First-principles data

Mg2C (Fm-3m), +1.5% biaxial strain in the (001) plane
functional: BLYP
atomic volume: 14.1 Å3/atom

FeWV4 (Cmmm, no. 65)
functional: PBEsol
remark: without LO-TO splitting
ω_max(Γ): 336 cm-1

MnP-type nickel monosilicide, +2.25% axial strain along [010] at fixed cross-section
functional: HSE06
calculated E_gap: 0.00 eV
experiment: unstrained NiSi (Pnma): band gap = 0 eV (a metal, no gap)

Al2Cu2ScCa (P-3m1, no. 164)
functional: HSE12
lowest zone-center optical phonon frequency (negative if imaginary): 101.8 cm-1

GeZr2O6 (Cm, no. 8)
functional: TASK
conduction-band effective mass: 0.83 m₀

MgInGaTe4 (I-4)
functional: PBEsol
remark: without LO-TO splitting
ω_max(Γ): 250 cm-1

Rh3V2 (Immm, no. 71)
functional: PBEsol+DMFT
largest lasting magnetic moment of any d shell in the paramagnetic regime: 0.334 μ_B
largest instantaneous d-electron local moment: 1.887 μ_B
quasiparticle mass enhancement 1/Z: 1.302

Hf4GeC2P (P-6m2)
functional: r2SCAN
atomic volume: 15.5 Å3/atom